{"formula": "LaScTa2S8", "sg": "Cm", "xc": "PET-OMat-S (machine-learned potential)", "atomic volume [Å^3/atom]": 24.7}
{"formula": "BaCaSn2O6", "sg": "P4/mmm", "xc": "SevenNet-l3i5 (machine-learned potential)", "atomic volume [Å^3/atom]": 14.1}
{"formula": "GeBiSbTe4", "sg": "P2", "case": "-2.4% equibiaxial strain in (001)", "xc": "GGA-PBE", "atomic volume [Å^3/atom]": 33.0}
{"formula": "SiBr4", "sg": "P21/c", "case": "-0.75% uniaxial strain along [001]", "xc": "DFT-LDA", "atomic volume [Å^3/atom]": 29.9, "experiment": "unstrained SiBr4 (P21/c): volume 33.91 Å³/atom (147 K, diffraction)"}
{"formula": "AgAu2", "sg": "Cmcm", "case": "+0.5% equibiaxial strain in (001)", "xc": "GGA-PBE", "atomic volume [Å^3/atom]": 17.9}
{"formula": "La2LuAl3O9", "sg": "Cmmm", "case": "5 GPa", "xc": "GGA-PBE", "atomic volume [Å^3/atom]": 10.4}
{"formula": "In2AlGaSe6", "sg": "R3", "xc": "GGA-PBE", "atomic volume [Å^3/atom]": 24.1}
{"formula": "Cd2SSe", "sg": "R-3m", "xc": "GGA-PBE", "atomic volume [Å^3/atom]": 22.3}
{"formula": "MgCo2F8", "sg": "I422", "xc": "PBE+U", "atomic volume [Å^3/atom]": 16.4}
{"formula": "MnFePd3Ni3", "sg": "P-4m2", "case": "+1% equibiaxial strain in (001)", "xc": "GGA-PBEsol", "atomic volume [Å^3/atom]": 12.6}
{"formula": "TiTaSi4", "sg": "Amm2", "xc": "DFT-LDA", "atomic volume [Å^3/atom]": 14.0}
{"formula": "Hg3SeTe2", "sg": "C222", "xc": "PET-OMat-S (machine-learned potential)", "atomic volume [Å^3/atom]": 31.0}
{"formula": "Ba3HfTi2O9", "sg": "Pmm2", "xc": "SevenNet-0 (machine-learned potential)", "atomic volume [Å^3/atom]": 14.0}
{"formula": "ScInAl2N4", "sg": "Imma", "case": "62% unlike-species pairs, Imma ordering", "xc": "GGA-PBEsol", "atomic volume [Å^3/atom]": 10.2}
{"formula": "MnCoNi", "sg": "I4mm", "xc": "GGA-PBEsol", "atomic volume [Å^3/atom]": 10.6}
{"formula": "ZrTi3N4", "sg": "Cmmm", "case": "-0.8% equibiaxial strain in (001)", "xc": "GFN1-xTB (tight binding)", "atomic volume [Å^3/atom]": 9.2}